DFT results

formula & space group & functional & anisotropic Migdal–Eliashberg critical temperature Tc calculated with r²SCAN [K] & observed \\
\hline
orthorhombic HoOsB2 & Pnma & anisotropic Eliashberg theory in r2SCAN & 4.1 & - \\
fluorite-type PtGa2 & Fm-3m & anisotropic Eliashberg theory in r2SCAN & 2.3 & superconducting temperature = 1.8 K (CaF2 type) \\
cubic Zr6PtPb & Pm-3 & anisotropic Eliashberg theory in r2SCAN & 6.1 & - \\
hexagonal Li4IrN2 & P63/mmc & anisotropic Eliashberg theory in r2SCAN & 0.0 & - \\
ScPtAl2 & Cmcm & anisotropic Eliashberg theory in r2SCAN & 0.0 & - \\
orthorhombic magnesium diboride & Cmmm & anisotropic Eliashberg theory in r2SCAN & 3.8 & MgB2 (P6/mmm): superconducting temperature = 39 K (by resistivity and magnetic susceptibility, on a polycrystal) \\
rhombohedral Nb3As2Te2 & R-3m & anisotropic Eliashberg theory in r2SCAN & 5.3 & - \\
monoclinic Ti8C2N & C2/m & anisotropic Eliashberg theory in r2SCAN & 0.4 & - \\
RaAu & Pm-3m & anisotropic Eliashberg theory in r2SCAN & 0.8 & - \\
tetragonal YB2C2 & P4/mbm & anisotropic Eliashberg theory in r2SCAN & 2.9 & superconducting temperature = 1 K (by heat capacity, on a textured polycrystal) \\
orthorhombic Nb3C2H & Immm & anisotropic Eliashberg theory in r2SCAN & 0.2 & - \\
tetragonal ErPtGa5 & P4/mmm & anisotropic Eliashberg theory in r2SCAN & 1.9 & - \\